First-principles data

* FrTl2NbS4 (space group I-42m), uniaxial [110] strain of +0.8%: r2SCAN unit-cell parameter a 7.785 angstrom, c-axis lattice parameter 8.618 angstrom, D_calc 5.424 g/cm3, average nearest-neighbor distance ⟨d_NN⟩ 2.660 angstrom, shortest Tl–neighbor distance in the first coordination shell 3.132 angstrom, distance from thallium to the furthest atom in its first coordination sphere 3.151 angstrom
* VIr2Rh (space group P4/mmm), -2% biaxial strain in the (110) plane: r2SCAN unit-cell parameter a 3.793 angstrom, c-axis lattice parameter 3.699 angstrom, D_calc 16.80 g/cm3, average nearest-neighbor distance ⟨d_NN⟩ 2.639 angstrom, shortest V–neighbor distance in the first coordination shell 2.639 angstrom, distance from vanadium to the furthest atom in its first coordination sphere 2.725 angstrom
* Zn3S2Se (space group P3m1), +3% isotropic strain within the (0001) plane: PBEsol unit-cell parameter a 3.970 angstrom, c-axis lattice parameter 9.273 angstrom, D_calc 4.451 g/cm3, average nearest-neighbor distance ⟨d_NN⟩ 2.355 angstrom, shortest Se–neighbor distance in the first coordination shell 2.437 angstrom, distance from selenium to the furthest atom in its first coordination sphere 2.445 angstrom
* Sc5AlN6 (space group P-3m1): r2SCAN unit-cell parameter a 3.141 angstrom, c-axis lattice parameter 15.35 angstrom, D_calc 4.251 g/cm3, average nearest-neighbor distance ⟨d_NN⟩ 2.211 angstrom
* Ni2PtAg3Bi6 (space group R-3), -0.5% isotropic strain within the (0001) plane: r2SCAN unit-cell parameter a 7.504 angstrom, c-axis lattice parameter 17.09 angstrom, D_calc 11.29 g/cm3, average nearest-neighbor distance ⟨d_NN⟩ 2.766 angstrom, shortest Pt–neighbor distance in the first coordination shell 2.840 angstrom, distance from platinum to the furthest atom in its first coordination sphere 2.858 angstrom
* Mg2HgZnS4 (space group I-42m): r2SCAN unit-cell parameter a 5.691 angstrom, c-axis lattice parameter 11.15 angstrom, D_calc 4.071 g/cm3, average nearest-neighbor distance ⟨d_NN⟩ 2.396 angstrom, avg. distance from S to its 4 NNs 2.451 angstrom
* Hg4Se3S (space group Amm2), uniaxial [010] strain of -1.5%: r2SCAN unit-cell parameter a 4.361 angstrom, cell length b 10.47 angstrom, c-axis lattice parameter 10.51 angstrom, D_calc 7.414 g/cm3, average nearest-neighbor distance ⟨d_NN⟩ 2.602 angstrom, shortest S–neighbor distance in the first coordination shell 2.544 angstrom
* copper thiophosphate (Cu3PS4) (space group Pmn21), -1.5% isotropic strain within the (010) plane: r2SCAN unit-cell parameter a 7.113 angstrom, cell length b 6.375 angstrom, c-axis lattice parameter 5.947 angstrom, D_calc 4.308 g/cm3, average nearest-neighbor distance ⟨d_NN⟩ 2.144 angstrom, shortest S–neighbor distance in the first coordination shell 2.071 angstrom; vs measured: Cu3PS4 (Pmn21): a = 7.289, b = 6.334, c = 6.083 Å (single crystal, 296 K, single-crystal XRD, on the paper's own axes)
* AlB3P2As2 (space group P3m1): r2SCAN unit-cell parameter a 3.405 angstrom, c-axis lattice parameter 11.66 angstrom, D_calc 3.846 g/cm3, average nearest-neighbor distance ⟨d_NN⟩ 2.059 angstrom, shortest B–neighbor distance in the first coordination shell 1.981 angstrom, distance from boron to the furthest atom in its first coordination sphere 2.091 angstrom
* Cd3ZnTe3S (space group Pmm2): HSE06 unit-cell parameter a 4.409 angstrom, cell length b 8.996 angstrom, c-axis lattice parameter 6.235 angstrom, D_calc 5.489 g/cm3, average nearest-neighbor distance ⟨d_NN⟩ 2.633 angstrom, shortest S–neighbor distance in the first coordination shell 2.503 angstrom
* dizirconium silicide (Zr2Si) (space group I4/mcm): r2SCAN unit-cell parameter a 6.628 angstrom, c-axis lattice parameter 5.299 angstrom, D_calc 6.007 g/cm3, average nearest-neighbor distance ⟨d_NN⟩ 2.768 angstrom; vs measured: a = 6.612, c = 5.294 Å (CuAl2 type (C16), X-ray diffraction), density 5.99 g/cm³ (tetragonal, theoretical density)
* In5SnSb3Te (space group P1), uniaxial [010] strain of -1.2%: r2SCAN unit-cell parameter a 6.602 angstrom, cell length b 7.967 angstrom, c-axis lattice parameter 8.099 angstrom, D_calc 5.534 g/cm3, average nearest-neighbor distance ⟨d_NN⟩ 2.817 angstrom, shortest Sb–neighbor distance in the first coordination shell 2.823 angstrom
* Fe2CuAl3 (space group P4/mmm): r2SCAN unit-cell parameter a 2.905 angstrom, c-axis lattice parameter 8.471 angstrom, D_calc 5.950 g/cm3, average nearest-neighbor distance ⟨d_NN⟩ 2.452 angstrom, avg. distance from Fe to its 14 NNs 2.638 angstrom
* palladium diselenide (PdSe2) (space group P21/c): rVV10 unit-cell parameter a 4.238 angstrom, cell length b 5.926 angstrom, c-axis lattice parameter 6.056 angstrom, D_calc 6.435 g/cm3, average nearest-neighbor distance ⟨d_NN⟩ 2.487 angstrom, lattice angle β of the conventional cell 116.2 degrees; vs measured: PdSe2 (distorted pyrite-type orthorhombic, Pbca): density 6.77 g/cm³
* Sc4AuZn3 (space group P4/mmm): r2SCAN unit-cell parameter a 4.729 angstrom, c-axis lattice parameter 6.671 angstrom, D_calc 6.378 g/cm3, average nearest-neighbor distance ⟨d_NN⟩ 2.889 angstrom
* NbW2S4Te2 (space group Cm), at 1.5 GPa: r2SCAN+D3(BJ) unit-cell parameter a 15.87 angstrom, cell length b 3.339 angstrom, c-axis lattice parameter 7.357 angstrom, D_calc 7.724 g/cm3, average nearest-neighbor distance ⟨d_NN⟩ 2.478 angstrom, shortest Te–neighbor distance in the first coordination shell 2.695 angstrom
* rhombohedral Ba2BiTaO6, at 15 GPa: r2SCAN unit-cell parameter a 5.945 angstrom, c-axis lattice parameter 14.12 angstrom, D_calc 8.767 g/cm3, average nearest-neighbor distance ⟨d_NN⟩ 2.120 angstrom, shortest Ta–neighbor distance in the first coordination shell 1.959 angstrom, distance from tantalum to the furthest atom in its first coordination sphere 1.959 angstrom
* Hf3ZrGe4Sb4 (space group I4mm), at 2 GPa: r2SCAN unit-cell parameter a 5.349 angstrom, c-axis lattice parameter 17.16 angstrom, D_calc 9.500 g/cm3, average nearest-neighbor distance ⟨d_NN⟩ 2.816 angstrom, shortest Hf–neighbor distance in the first coordination shell 2.849 angstrom, distance from hafnium to the furthest atom in its first coordination sphere 3.120 angstrom
* Y3PdAl5 (space group P-62m): r2SCAN unit-cell parameter a 6.992 angstrom, c-axis lattice parameter 4.382 angstrom, D_calc 4.547 g/cm3, average nearest-neighbor distance ⟨d_NN⟩ 2.792 angstrom
* PdPtH6 (space group R-3): r2SCAN unit-cell parameter a 4.531 angstrom, c-axis lattice parameter 11.52 angstrom, D_calc 7.481 g/cm3, average nearest-neighbor distance ⟨d_NN⟩ 1.681 angstrom
* Pt3Pd (space group I4/mmm), -1.5% isotropic strain within the (001) plane: r2SCAN unit-cell parameter a 3.879 angstrom, c-axis lattice parameter 7.991 angstrom, D_calc 19.10 g/cm3, average nearest-neighbor distance ⟨d_NN⟩ 2.743 angstrom, shortest Pd–neighbor distance in the first coordination shell 2.743 angstrom, distance from palladium to the furthest atom in its first coordination sphere 2.784 angstrom
* 2H-ScCuO2 (space group P63/mmc): r2SCAN unit-cell parameter a 3.216 angstrom, c-axis lattice parameter 11.35 angstrom, D_calc 4.589 g/cm3, average nearest-neighbor distance ⟨d_NN⟩ 1.895 angstrom; vs measured: a = 3.215, c = 11.386 Å (290 K, diffraction)
* In4Sb3Se (space group I-42m): r2SCAN unit-cell parameter a 6.569 angstrom, c-axis lattice parameter 13.01 angstrom, D_calc 5.344 g/cm3, average nearest-neighbor distance ⟨d_NN⟩ 2.811 angstrom, avg. distance from Sb to its 4 NNs 2.852 angstrom
* BaPdGe3 (space group I4mm), at 0.5 GPa: r2SCAN unit-cell parameter a 4.579 angstrom, c-axis lattice parameter 10.33 angstrom, D_calc 7.076 g/cm3, average nearest-neighbor distance ⟨d_NN⟩ 2.727 angstrom, shortest Ba–neighbor distance in the first coordination shell 3.416 angstrom, distance from barium to the furthest atom in its first coordination sphere 3.654 angstrom; vs measured: BaPdGe3 (I4mm) at ambient pressure: a = 4.551 Å (single crystal, single-crystal X-ray diffraction)